{"compound": "Cu2GaAlS2Se2", "space_group": "C2", "method": "r2SCAN", "remark": "without LO-TO splitting", "highest-frequency Γ mode without LO–TO splitting [cm-1]": 418}
{"compound": "HfW2S6", "space_group": "P-31m", "method": "optPBE-vdW", "remark": "without LO-TO splitting", "highest-frequency Γ mode without LO–TO splitting [cm-1]": 357}
{"compound": "CdZnSn2O6", "space_group": "R3", "method": "PBEsol", "remark": "without LO-TO splitting", "highest-frequency Γ mode without LO–TO splitting [cm-1]": 602}
{"compound": "rhombohedral Sc3AlO6", "space_group": "R3, rhombohedral", "method": "r2SCAN", "remark": "without LO-TO splitting", "highest-frequency Γ mode without LO–TO splitting [cm-1]": 676}
{"compound": "cubic VNi", "space_group": "Pm-3m, cubic", "system": "with the lattice vectors of MoV", "method": "HSEsol", "remark": "without LO-TO splitting", "highest-frequency Γ mode without LO–TO splitting [cm-1]": 237}
{"compound": "BaZnOTe", "space_group": "P63mc", "method": "MACE-MPA-0+D3(BJ) (machine-learned potential)", "remark": "without LO-TO splitting", "highest-frequency Γ mode without LO–TO splitting [cm-1]": 570}
{"compound": "hexagonal-diamond Ge", "system": "strained +4.5% in shear between [0001] and [11-20]", "method": "LDA", "remark": "without LO-TO splitting", "highest-frequency Γ mode without LO–TO splitting [cm-1]": 291, "experimental value": "unstrained Ge (4-layer polytype, P63/mmc): highest zone-centre phonon = 299 cm⁻¹ (powder, Raman)"}
{"compound": "cubic Sn2Rh", "space_group": "Fm-3m, cubic", "system": "(001) biaxial strain, ε = -2%", "method": "HISS", "remark": "without LO-TO splitting", "highest-frequency Γ mode without LO–TO splitting [cm-1]": 181}
{"compound": "tetragonal PdMgSrGe2", "space_group": "I-4m2, tetragonal", "system": "strained +4.5% in shear between [100] and [001]", "method": "HSE06", "remark": "without LO-TO splitting", "highest-frequency Γ mode without LO–TO splitting [cm-1]": 284}
{"compound": "Ti2PtNiAl2", "space_group": "P-6m2", "method": "EAM (force field)", "remark": "without LO-TO splitting", "highest-frequency Γ mode without LO–TO splitting [cm-1]": 319}
{"compound": "1T-VSe2", "system": "-1% uniaxial deformation along [0001]", "method": "rVV10", "remark": "without LO-TO splitting", "highest-frequency Γ mode without LO–TO splitting [cm-1]": 307}
{"compound": "tetragonal Ga4Ti2Lu", "space_group": "I4/mmm, tetragonal", "system": "uniaxial [001] strain of +3.6%, laterally clamped", "method": "HSE06", "remark": "without LO-TO splitting", "highest-frequency Γ mode without LO–TO splitting [cm-1]": 272}